Computed values

Q: What does GFN1-xTB (tight binding) give for anatase TiO2 (I41/amd) (+1.5% uniaxial strain along [100])?
A: The average volume per atom is 10.2 A^3/atom.
Measurements on unstrained TiO2 (I41/amd) find a volume of 11.36 Å³/atom (diffraction).

Task: estimate the PBEsol result for InAlBP3 (Cm).
Answer: average volume per atom 18.4 A^3/atom

Task: estimate the HSE12s result for PtPd2 (P-3m1) ((0001) plane strained biaxially by +2%).
Answer: computed E_gap 0.00 eV

Q: What does PBEsol give for TiCo2ZnGe2 (P-3m1)?
A: The average volume per atom is 13.1 A^3/atom.

Q: What does r²SCAN give for SrO2 (Cmcm) (+2.25% [001] uniaxial strain)?
A: The average volume per atom is 17.6 A^3/atom.
As measured, unstrained SrO2 (I4/mmm) has a volume of 13.76 Å³/atom (diffraction).

Q: What does r²SCAN+SOC give for IrCu3 (P-6m2)?
A: The formation enthalpy is 0.07 eV atom⁻¹.

Q: What does r²SCAN give for TaNiSi4 (R-3m)?
A: The density of electronic states g(E) within roughly 0.2 eV on either side of the Fermi level is 0.414 states/eV per atom, the arithmetic mean of the Voigt and Reuss shear moduli is 79.04 GPa, the E_Hill is 204.1 GPa, the C11 is 236.4 GPa, the C12 is 126.4 GPa and the C13 is 99.04 GPa.

Task: estimate the r²SCAN+D3(BJ) result for baddeleyite-type NbNO (P21/c) (+0.5% biaxial strain in the (010) plane).
Answer: static dielectric constant ε_0 29.4

Task: estimate the HISS result for MgHf2In (C2/m).
Answer: average volume per atom 21.4 A^3/atom

Q: What does PBEsol give for Cs2TaNbO6 (Imm2) (remark: doubtful: it relaxed to a cell whose proportions differ from the given one's by over 8%; without LO-TO splitting)?
A: The highest optical phonon frequency at Γ is 886 1/cm.

Q: What does TASK give for LuCdPO (R-3m) (using the LuZnPO cell parameters)?
A: The computed direct gap E_g,dir is 1.496 eV.

Task: estimate the MACE-MPA-0 (machine-learned potential) result for Sc2Ni2Zn (Immm).
Answer: incompressibility 95 GPa